Simulation summary

[DFT (r2SCAN)] Hf2TiCN2 (space group P3m1), Cl_C defect, 1 of 4 replaced (remark: doubtful): substitutional energy = 2.41 eV
[DFT (PBEsol)] In5P4Sb (space group R3m), (11-20) surface, 6.4 Å film: surface energy per unit area = 0.61 J m-2
[HSE06@PBE] ordered Sn0.25Si0.25Ge0.5 (space group I-42d), (110) face, d_slab = 8.2 Å, hydrogen termination: electron affinity = 3.16 eV
[DFT (PBE)] cubic SrTiO3 (space group Pm-3m) (remark: doubtful): harmonic mean of the directional hole effective masses = 1.179 mₑ
[DFT (r2SCAN)] M'-DyTaO4 (remark: not the ground state): cell volume per atom = 12.3 A^3/atom [experiment: volume = 12.36 Å³/atom (diffraction)]
[DFT (r2SCAN)] ordered Sn0.2Ge0.8 (space group Imm2), As_Ge defect (site 5 of 5), 12.5% As-doped: density of electronic states g(E) within roughly 0.4 eV on either side of the Fermi level = 0.175 states/eV per atom
[DFT (PBE)] ordered Mg0.5Zn0.5O (space group P3m1), (11-20) face, film thickness 6.5 Å: ionization energy = 5.53 eV
[DFT (PBEsol)] LuNi2B2C (space group I4/mmm), (100) face, film thickness 3.5 Å: density of electronic states g(E) within roughly 0.2 eV on either side of the Fermi level = 0.552 states/eV per atom
[DFT (PBE)] ordered Zn0.75Cd0.25S (space group P-43m): highest phonon frequency at q = 0 for the cell used in the calculation = 306.8 1/cm
[DFT (LDA)] P (space group Cmce), neutral P vacancy, 24-atom cell, from the pure elements (remark: doubtful: it includes the strain energy of another functional's geometry): formation enthalpy = 1.59 eV
[DFT (LDA)] BaNiS2 (space group P4/nmm): density of electronic states g(E) within roughly 0.2 eV on either side of the Fermi level = 0.462 states/eV per atom
[PBE+D3(BJ)] VNbSe4 (space group P-6m2), neutral Se vacancy (next to 3 V), 24-atom cell: density of electronic states g(E) within roughly 0.4 eV on either side of the Fermi level = 0.630 states/eV per atom
[DFT (PBEsol)] ordered NbAs0.5P0.5 (space group Pc), (010) face, film thickness 4.8 Å (remark: doubtful: it includes the strain energy of another functional's geometry): surface energy per unit area = 1.96 J m-2
[DFT (PBEsol)] Ce3HfO8 (space group Pm-3m): highest phonon frequency at q = 0 for the cell used in the calculation = 605.3 1/cm
[PW91] Al3BN4 (space group P-43m): mixing energy relative to BN and AlN in the F-43m structure = 216.8 meV per atom
[DFT (PBE)] CaMgHf2P4 (space group P4/mmm), Ca_i^{×} defect, supercell size: 32 atoms: density of electronic states g(E) within roughly 0.4 eV on either side of the Fermi level = 0.197 states/eV per atom
[DFT (PBE)] CsTeSeO6 (space group Imma), Vac_Cs^{×} defect, supercell size: 36 atoms: mean outward displacement of first-shell atoms from the defect site = -0.012 Å, maximum change in position of a host atom = 0.102 Å
[DFT (PBEsol)] GaAl2B5N8 (space group Pm): average high-frequency dielectric constant = 4.993, long-wavelength index of refraction (isotropic average) = 2.234
[DFT (PBEsol)] rock-salt LaP (space group Fm-3m), (001) surface, 9.1 Å film (remark: doubtful): density of electronic states g(E) within roughly 0.2 eV on either side of the Fermi level = 0.053 states/eV per atom
[DFT (PBEsol)] Cu4BiAs2PS4 (space group Pm): mean bond length at the As site for 2-fold coordination = 2.356 Å, mean bond length at the P site for 2-fold coordination = 2.180 Å
[DFT (PBE)] CoPtSi4 (space group P4/mmm), (101) face, film thickness 6.4 Å: density of electronic states g(E) within roughly 0.2 eV on either side of the Fermi level = 0.222 states/eV per atom
[DFT (PBE)] Be2Li (space group Fd-3m), Vac_Li^{×} defect, supercell size: 48 atoms: density of electronic states g(E) within roughly 0.4 eV on either side of the Fermi level = 0.272 states/eV per atom
[MACE-MPA-0 (machine-learned potential)] NaLiTa2O6 (space group R3): K0 = 71 GPa
[PET-OMAD-S (machine-learned potential)] InGaSb2 (space group P3m1): cell volume per atom = 31.5 A^3/atom